Computed values

r2SCAN predicts that stibnite Sb2S3 in Pnma has a length of lattice vector c of 11.403 Å. Measurements on Sb2S3 (Pnma) find c = 11.248 Å (powder XRD, on the paper's own axes).
PBEsol predicts that tetragonal BaTiO<sub>3</sub> has a length of lattice vector c of 4.046 Å. In experiments on it, a = 3.992, c = 4.036 Å (tetragonal, bulk).
PBE gives Ba<sub>3</sub>V<sub>2</sub>O<sub>8</sub> in R-3m, No. 166 a length of lattice vector c of 21.412 Å. When Ba3V2O8 (R-3m) is measured, a = 5.762, c = 21.287 Å (diffraction).
r2SCAN predicts that C16 Zr<sub>2</sub>Ni has a length of lattice vector c of 5.242 Å. In the lab, it shows a = 6.49, c = 5.27 Å (CuAl2 type).
r2SCAN gives tetragonal BiOCl in P4/nmm, No. 129 a length of lattice vector c of 7.591 Å. As measured, it has a = 3.892, c = 7.376 Å (tetragonal, powder, XRD).
r2SCAN predicts that hexagonal TaB<sub>2</sub> has a length of lattice vector c of 3.307 Å. Measurements on it find a = 3.078, c = 3.265 Å (AlB2 type).
PBE predicts that 2H-WSe2 in P63/mmc has a length of lattice vector c of 15.251 Å. Experiment gives it a = 3.282, c = 12.96 Å (2H hexagonal, quoted from earlier work).
PBEsol gives C14 ZrAl<sub>2</sub> a length of lattice vector c of 8.699 Å. In experiments on ZrAl2 (P63/mmc), a = 5.271, c = 8.758 Å (C14).
r2SCAN predicts that gamma-TiAl in P4/mmm has a length of lattice vector c of 4.076 Å. In the lab, TiAl (tetragonal P4/mmm) shows a = 2.826, c = 4.074 Å (phase in multiphase Dy-doped Ti-Al alloy, XRD Rietveld refinement).
r2SCAN gives V2CAs in P63/mmc a length of lattice vector c of 11.248 Å. Measurements on it find a = 3.111, c = 11.39 Å (293 K, powder XRD).
PBE predicts that 2H-SnS<sub>2</sub> has a length of lattice vector c of 6.987 Å. Experimentally, SnS2 (P-3m1) has c = 5.901 Å (CdI2 type (C6)).
r2SCAN predicts that C40 VSi<sub>2</sub> in P6<sub>4</sub>22, No. 181 has a length of lattice vector c of 6.331 Å. In experiments on it, a = 4.6, c = 6.4 Å (hexagonal).
HSE06 predicts that wurtzite InN in P63mc has a length of lattice vector c of 5.699 Å. When it is measured, c = 5.69 Å (wurtzite, 298 K).
PBEsol predicts that stannite Cu<sub>2</sub>ZnGeSe<sub>4</sub> in I-42m, No. 121 has a length of lattice vector c of 11.098 Å. Measurements on Cu2ZnGeSe4 (I-42m) find a = 5.62, c = 11.06 Å (stannite).
PBEsol gives Pt<sub>2</sub>Si in I4/mmm, No. 139 a length of lattice vector c of 5.935 Å. Experiment gives it a = 3.93, c = 5.92 Å (ZrH2 type).
r2SCAN predicts that CrB-type YSi in Cmcm has a length of lattice vector c of 3.839 Å. As measured, it has a = 4.25, c = 3.83 Å (on the paper's own axes).
r2SCAN gives chalcopyrite ZnGeAs<sub>2</sub> a length of lattice vector c of 11.206 Å. When it is measured, a = 5.671, c = 11.153 Å (experimental value quoted from earlier work).
r2SCAN gives tetragonal BiOBr in P4/nmm a length of lattice vector c of 8.536 Å. In the lab, BiOBr (P4/nmm) shows a = 3.93, c = 8.13 Å (E0_1 type).
r2SCAN gives beta-SrCN<sub>2</sub> a length of lattice vector c of 15.086 Å. Experimentally, SrCN2 (R-3m) has a = 3.973, c = 15.028 Å (293 K, diffraction).
r2SCAN predicts that YCo<sub>3</sub>B<sub>2</sub> in P6/mmm, No. 191 has a length of lattice vector c of 2.943 Å. As measured, it has a = 5.033, c = 3.037 Å (polycrystal, powder XRD).
r2SCAN gives CuAu-type NbIr a length of lattice vector c of 3.870 Å. In experiments on NbIr (P4/mmm), a = 2.85, c = 3.861 Å (diffraction).
PBEsol gives ErAu<sub>2</sub> in I4/mmm, No. 139 a length of lattice vector c of 8.867 Å. As measured, it has a = 3.662, c = 8.92 Å (MoSi2 type).
r2SCAN predicts that YAg2 in I4/mmm has a length of lattice vector c of 9.233 Å. Experimentally, it has a = 3.701, c = 9.201 Å (MoSi2 type).
r2SCAN predicts that defect chalcopyrite ZnIn<sub>2</sub>Te<sub>4</sub> has a length of lattice vector c of 12.483 Å. In the lab, ZnIn2Te4 (I-4) shows a = 6.122, c = 12.24 Å (defect chalcopyrite, 298 K).